SiP2O7 (P6_3/m, No. 176) by hybrid DFT (HSE06) → calculated smallest direct gap 8.19 eV
CuScS2 (P3m1, No. 156) by r²SCAN+rVV10 → average volume per atom 17.9 Å³ per atom; vs measured: volume = 18.40 Å³/atom (diffraction)
(110)-oriented ZrPd4Au4 surface (I4/mmm, No. 139) by DFT (r2SCAN) (remark: on (110), next to Au and Pd) → dissociation barrier of adsorbed H2S (r2SCAN) 0.41 eV, r2SCAN transition-state energy for H2S dissociation -0.046 eV
Hf3Te2 (I4/mmm, No. 139) by optB86b-vdW → density 10.73 g cm⁻³, ΔE vs. competing phases -14 meV/atom, density of states at the Fermi energy 0.47 per eV per atom